{"compound": "Pr5Mn19B2C4", "space_group": "P6/mmm", "method": "PBE", "lattice constant a [Å]": 5.234, "cell length c [Å]": 16.63}
{"compound": "Nb2Se3", "space_group": "P21/m", "system": "-2.4% uniaxial strain along [100]", "method": "PBE", "lattice constant a [Å]": 6.482, "b [Å]": 3.454, "cell length c [Å]": 9.350, "volumetric mass density [g/cm^3]": 6.899, "mean distance to the closest neighbouring atom [Å]": 2.584, "minimum first-shell distance around Se [Å]": 2.519, "measured": "Nb2Se3 (P21/m): a = 6.503, b = 3.434, c = 9.215 Å (diffraction, on the paper's own axes); unstrained Nb2Se3 (Mo2S3 type, P21/m): density = 7.012 g/cm³ (X-ray density, X-ray diffraction)"}
{"compound": "Sr2HfRuO6", "space_group": "P4/mmm", "method": "PBEsol", "lattice constant a [Å]": 5.671, "cell length c [Å]": 3.967, "volumetric mass density [g/cm^3]": 7.168, "mean distance to the closest neighbouring atom [Å]": 2.145}
{"compound": "BC8 C", "method": "r²SCAN", "lattice constant a [Å]": 4.472, "volumetric mass density [g/cm^3]": 3.567, "mean distance to the closest neighbouring atom [Å]": 1.450, "minimum first-shell distance around C [Å]": 1.450, "longest C bond length in the first coordination shell [Å]": 1.630, "measured": "C (lonsdaleite (hexagonal diamond), P63/mmc): density = 3.51 g/cm³ (calculated density)"}
{"compound": "HfTiS4", "space_group": "Pc", "method": "PBEsol", "lattice constant a [Å]": 5.883, "b [Å]": 6.185, "cell length c [Å]": 5.933, "volumetric mass density [g/cm^3]": 5.455, "mean distance to the closest neighbouring atom [Å]": 2.432, "lattice parameter β (conventional cell) [deg]": 90.87}
{"compound": "ordered Hf0.6Zr0.4O2", "space_group": "R-3m", "system": "at 8 gigapascals", "method": "PBEsol", "lattice constant a [Å]": 3.529, "cell length c [Å]": 43.23, "volumetric mass density [g/cm^3]": 9.378, "mean distance to the closest neighbouring atom [Å]": 2.153, "minimum first-shell distance around O [Å]": 2.145, "longest O bond length in the first coordination shell [Å]": 2.180}
{"compound": "CaAgCoAs2", "space_group": "I-4m2", "system": "-0.75% (110) biaxial strain", "method": "PBEsol", "remark": "not the ground state", "lattice constant a [Å]": 4.144, "cell length c [Å]": 10.50, "volumetric mass density [g/cm^3]": 6.570, "mean distance to the closest neighbouring atom [Å]": 2.615, "minimum first-shell distance around As [Å]": 2.477, "longest As bond length in the first coordination shell [Å]": 2.535}
{"compound": "ordered NiGe0.25Si0.75", "space_group": "Pm", "method": "PBE", "lattice constant a [Å]": 5.256, "b [Å]": 3.365, "cell length c [Å]": 5.701, "volumetric mass density [g/cm^3]": 6.450, "mean distance to the closest neighbouring atom [Å]": 2.304, "lattice parameter β (conventional cell) [deg]": 90.06}